| crystal | space group | system | theory | remark | effective mass of electrons [m_e] | measured |
|---|---|---|---|---|---|---|
| calcium fluoride (CaF$_2$) | Fm$\bar{3}$m | ε$_{biax}$ = -1.5% in the (001) plane | DFT-PBE | - | 0.56 | - |
| Ca$_3$Ga$_3$GeH$_3$Sn$_2$ | R3 | - | DFT-PBEsol | doubtful | 0.19 | - |
| gallium antimonide-I | - | under an applied pressure of 4 GPa | DFT-PBEsol | doubtful | 0.03 | GaSb (F-43m) at ambient pressure: electron mass 0.042 m_e |
| O3-type sodium cobalt oxide | - | - | DFT (r2SCAN) | - | 1.19 | - |
| ZB indium phosphide | - | - | DFT-PBEsol | - | 0.04 | electron mass 0.08 m_e (cubic) |
| diamond (carbon) | - | ε$_{biax}$ = +2% in the (001) plane | DFT-PBE | - | 0.42 | unstrained C (diamond, Fd-3m): electron mass 0.386 m_e (single crystal, conductivity, time-resolved cyclotron resonance) |
| rorisite (CaClF) | P4/nmm | ε$_{biax}$ = +3% in the (001) plane | DFT-PBEsol | - | 0.64 | - |
| ScInN2 | P4/nmm | - | SCAN | - | 0.35 | - |
| GaAl3Sb4 | P3m1 | - | mBJ | - | 0.12 | - |
| rocksalt cesium fluoride | - | ε$_{biax}$ = -2% in the (001) plane | DFT (r2SCAN) | - | 0.58 | - |
| ordered Rb$_{0.5}$K$_{0.5}$F | P4/mmm | - | DFT-PBEsol | - | 0.50 | - |
| TiCoAs | F-43m | on the lattice of TiCoSb | DFT-PBEsol | - | 3.08 | - |
| zinc-blende AlP | F-43m | - | DFT-PBEsol | - | 0.32 | - |
| ferroelectric lithium niobate | R3c | under an applied pressure of 8 GPa | AM05 | - | 1.04 | - |
| half-Heusler titanium cobalt antimonide | - | ε$_{biax}$ = +2.4% in the (001) plane | DFT-PBEsol | doubtful | 2.33 | - |
| frankdicksonite (barium fluoride) | - | under an applied pressure of 5 GPa | LDA (VWN) | - | 0.47 | - |
| cubic boron phosphide | - | ε$_{biax}$ = +2.4% in the (001) plane | DFT (LDA) | - | 0.32 | unstrained BP (zincblende, F-43m): electron mass 0.67 m_e (300 K) |
| famatinite-type InGa3P4 | I-42m | - | DFT (r2SCAN) | doubtful | 0.20 | - |
| HgZnS2 | P3m1 | - | DFT-PBE | - | 0.06 | - |
| GeNiTi half-Heusler | - | under an applied pressure of 3 GPa | DFT (r2SCAN) | - | 0.92 | - |
| alpha-boron | - | - | DFT (LDA) | - | 1.84 | B (β-rhombohedral, R-3m): electron mass 4.5 m_e |
| NaAsCO | R3m | - | DFT-PBE | doubtful: it relaxed to a cell whose proportions differ from the given one's by over 8% | 0.63 | - |
| CdZnSe2 | P-4m2 | - | WC | - | 0.07 | - |
| ordered SrTe$_{0.25}$S$_{0.75}$ | Pm$\bar{3}$m | - | WC | - | 0.38 | - |
| magnesite (MgCO3) | R-3c | +0.5% biaxial strain in the (0001) plane | DFT-PBEsol | - | 1.17 | - |
| C$_2$SiZr | R3m | - | DFT (r2SCAN) | - | 0.50 | - |
| Al$_2$InSb$_3$ | P3m1 | - | DFT (LDA) | doubtful | 0.06 | - |
| C$_2$GeZr | P3m1 | - | DFT-PBEsol | - | 0.52 | - |
| AlIn2P2As | I-4m2 | - | DFT (LDA) | - | 0.08 | - |
| half-Heusler CoSnV | F$\bar{4}$3m | - | DFT (LDA) | - | 0.38 | - |
| zincblende Si$_{0.5}$Ge$_{0.5}$ | - | ε$_{biax}$ = -0.5% in the (001) plane | GFN1-xTB (tight binding) | - | 0.30 | - |
| wurtzite aluminum nitride | P6$_3$mc | ε$_{biax}$ = +1% in the (0001) plane | PBEsol+D3 | - | 0.30 | - |